Computed values

We ran DFT (PBEsol) on Y_Zn (site 2 of 2) in ZnCdO₂ [P2, No. 3] (1 in 6) and found that its substitutional energy is -4.31 eV.
When a (1 0 0)-oriented AlBAs₂ surface [P4̄m2, No. 115] (5.5 Å film) is calculated with DFT (r2SCAN) (remark: doubtful), the vacuum work function is 5.14 eV.
We ran DFT (r2SCAN) on NiRh₄Ru [Pm, No. 6] and found that its density of states within about 0.4 eV of the Fermi energy is 1.398 states/eV per atom, its spin polarisation of the electronic states near the Fermi level is -1.44 % and its largest single-site spin moment (m_max) is 0.672 μB.
When Li_Te⁰ (next to 2 Bi, 3 Li and 1 Y) in BiYLi₂Te₄ [P2/m, No. 10] (32-atom cell) is calculated with mBEEF, the total spin moment ms of the cell is 1.002 μB and the largest single-site spin moment (m_max) is 0.176 μB.
When a sheet of Y2CBr2 [R-3m] (2 layers) is calculated with TASK, the IP is 5.90 eV.
When a (001) thin film of Ni₂PtCo₂ (about 8 Å thick ({110} on the underlying tetragonal axes), with Pd for the outermost Co) is calculated with DFT (LDA), the density of states within about 0.2 eV of the Fermi energy is 1.249 states/eV per atom, the spin polarisation of the electronic states near the Fermi level is -46.74 % and the largest single-site spin moment (m_max) is 1.740 μB.
We ran HISS on M'-gadolinium tantalate and found that its largest single-site spin moment (m_max) is 6.934 μB.
We ran SevenNet-0 (machine-learned potential) on Ag₇Pd₅ [C2/m, No. 12] and found that its Voigt–Reuss–Hill shear modulus is 24.15 GPa, its VRH Young's modulus is 67.49 GPa, its Hill-averaged Poisson ratio is 0.397, its vL (polycrystal) is 3.667 km/s, its polycrystalline transverse sound velocity is 1.513 km/s and its Debye temperature derived from elastic moduli is 198.7 K.
When Zr substituting for In in CsCl-type RhIn [Pm-3m] (3.7% Zr) is calculated with DFT (r2SCAN), the a-axis lattice constant is 3.206 angstrom, the average bond length at the dopant site (8 nearest neighbors) is 2.769 angstrom and the atomic volume change ΔΩ/Ω0 is 0.222 %.
We ran vdW-DF-cx on a (1 0 1)-oriented ZnPt₅ surface [P4/mmm, No. 123] (10.7 Å film) (remark: doubtful: it includes the strain energy of another functional's geometry) and found that its γ_surf is 2.19 J m-2.
When a (0 0 1)-oriented Au₂Ho surface [I4/mmm, No. 139] (4.5 Å film) is calculated with DFT (r2SCAN), the spin polarisation of the electronic states near the Fermi level is -72.92 % and the largest single-site spin moment (m_max) is 3.688 μB.
When AuMg₂ [C2/m, No. 12] is calculated with DFT (r2SCAN), the volume per atom is 18.5 Å3/atom. In the lab, AuMg2 (Pnma) shows a volume of 19.01 Å³/atom (diffraction).